Computed values

formula, symmetry, system, observed, method, V/N [A^3/atom]
VCo2Si6, P-3m1, -, -, DFT (r2SCAN), 13
rammelsbergite (NiAs2), Pnnm, -0.8% biaxial strain in the (001) plane, unstrained NiAs2 (Pnnm): volume 16.29 Å³/atom (diffraction), WC, 16
RhNiAl2, P4/mmm, -1.2% biaxial strain in the (001) plane, -, PET-OMat-S (machine-learned potential), 13
hexagonal NiSb, -, -, volume 17.28 Å³/atom (diffraction), DFT (PBEsol), 17
CuSbTe2, R3m, at 6 GPa, -, DFT (PBE), 24
LaYGa2O6, P4/mmm, at 12 GPa, -, DFT (LDA), 10
Ta3V3GaGe, R3, -, -, DFT (PBE), 16
CoPtNi2Si4, P21/m, +1.6% biaxial strain in the (001) plane, -, SevenNet-0 (machine-learned potential), 13
Ti2SiGe, Pmmm, -, -, PET-OMat-S (machine-learned potential), 15
HfZrTi2N4, Pmmm, -, -, DFT (PBE), 11
K2MgH4, I4/mmm, +2.4% biaxial strain in the (001) plane, unstrained K2MgH4 (I4/mmm): volume 15.82 Å³/atom (diffraction), SevenNet-0 (machine-learned potential), 16
Fe7Ni, C2/m, +1.6% uniaxial strain along [100], -, DFT (PBE), 12